First-principles data

formula & space group & experiment & method & result \\
\hline
rhombohedral Sc2Se2Te & R-3m & - & rVV10 & Voigt–Reuss–Hill shear modulus 18.13 GPa; E_Hill 46.40 GPa; single-crystal elastic constant C11 86.81 GPa; single-crystal elastic constant C12 24.95 GPa; single-crystal elastic constant C13 15.71 GPa \\
tetragonal ordered Ge0.1Si0.9 & I-4 & - & SevenNet-0 (machine-learned potential) & Voigt–Reuss–Hill shear modulus 46.05 GPa; E_Hill 117.9 GPa; single-crystal elastic constant C11 144.4 GPa; single-crystal elastic constant C12 59.21 GPa; single-crystal elastic constant C13 63.77 GPa; single-crystal elastic constant C33 139.5 GPa \\
tetragonal Li2FeCuO4 & I-4m2 & - & PET-OMat-S (machine-learned potential) & Voigt–Reuss–Hill shear modulus 81.29 GPa; E_Hill 202.0 GPa; single-crystal elastic constant C11 255.5 GPa; single-crystal elastic constant C12 96.08 GPa; single-crystal elastic constant C13 79.79 GPa; single-crystal elastic constant C33 178.2 GPa \\
monoclinic ordered SnS0.6Se1.4 & Cm & - & PET-OMat-S+D3(BJ) (machine-learned potential) & Voigt–Reuss–Hill shear modulus 18.63 GPa; E_Hill 47.50 GPa; Hill-averaged Poisson ratio 0.275 \\
diamond-cubic Ge & Fd-3m & shear modulus = 53.82 GPa (cubic, 298 K), Young's modulus = 128 GPa, Poisson's ratio = 0.278 (diamond cubic, 125 to 375 K), Vickers hardness = 7.5 GPa (single crystal, 300 K), longitudinal speed of sound = 5.5 km/s (single crystal) & GFN1-xTB (tight binding) & Voigt–Reuss–Hill shear modulus 33.88 GPa; E_Hill 87.44 GPa; relative energy E_rel (reference: P43212 structure) -157.1 meV per atom; Hill-averaged Poisson ratio 0.291; calculated Vickers hardness (empirical relation) 5.115 GPa; longitudinal sound velocity vl (polycrystalline) 4.819 km/s \\
wurtzite InSb & - & InSb (F-43m): shear modulus = 22.1 GPa (isotropic average of measured elastic constants); InSb (zincblende, F-43m): Young's modulus = 61.9 GPa (isotropic polycrystal average) & MACE-MPA-0 (machine-learned potential) & Voigt–Reuss–Hill shear modulus 17.87 GPa; E_Hill 46.58 GPa; single-crystal elastic constant C11 63.93 GPa; single-crystal elastic constant C12 32.97 GPa; single-crystal elastic constant C13 21.78 GPa; single-crystal elastic constant C33 75.07 GPa \\
trigonal Mg3HgZn2O6 & P3m1 & - & MACE-MPA-0 (machine-learned potential) & Voigt–Reuss–Hill shear modulus 30.80 GPa; E_Hill 84.43 GPa; single-crystal elastic constant C11 159.7 GPa; single-crystal elastic constant C12 88.08 GPa; single-crystal elastic constant C13 78.09 GPa; single-crystal elastic constant C33 173.1 GPa \\
MgCdZn3S5 & R3m & - & MACE-MPA-0+D3(BJ) (machine-learned potential) & Voigt–Reuss–Hill shear modulus 22.11 GPa; E_Hill 59.92 GPa; single-crystal elastic constant C11 107.2 GPa; single-crystal elastic constant C12 51.42 GPa; single-crystal elastic constant C13 44.84 GPa; single-crystal elastic constant C33 124.3 GPa \\
monoclinic ordered PbSe0.125Te0.875 & C2/m & - & PET-MAD-S 1.6 (machine-learned potential) & Voigt–Reuss–Hill shear modulus 20.19 GPa; E_Hill 51.69 GPa; Hill-averaged Poisson ratio 0.280; longitudinal sound velocity vl (polycrystalline) 2.889 km/s; polycrystalline shear wave velocity 1.596 km/s; Debye temperature derived from elastic moduli 162.7 K \\
tetragonal ZnCuO2 & P4/mmm & - & MACE-MPA-0 (machine-learned potential) & Voigt–Reuss–Hill shear modulus 38.70 GPa; E_Hill 108.4 GPa; single-crystal elastic constant C11 261.3 GPa; single-crystal elastic constant C12 118.6 GPa; single-crystal elastic constant C13 169.3 GPa; single-crystal elastic constant C33 192.2 GPa \\
vacancy-ordered double perovskite Cs2SnBr6 & Fm-3m & - & DFT (PBEsol) & Voigt–Reuss–Hill shear modulus 6.14 GPa; E_Hill 15.55 GPa; single-crystal elastic constant C11 16.88 GPa; single-crystal elastic constant C12 8.14 GPa; single-crystal elastic constant C44 7.72 GPa \\
monoclinic Fe7Co5Ni2 & P2/m & - & PET-OMat-S (machine-learned potential) & Voigt–Reuss–Hill shear modulus 48.71 GPa; E_Hill 133.1 GPa; Hill-averaged Poisson ratio 0.366; longitudinal sound velocity vl (polycrystalline) 5.272 km/s; polycrystalline shear wave velocity 2.421 km/s; Debye temperature derived from elastic moduli 360.3 K \\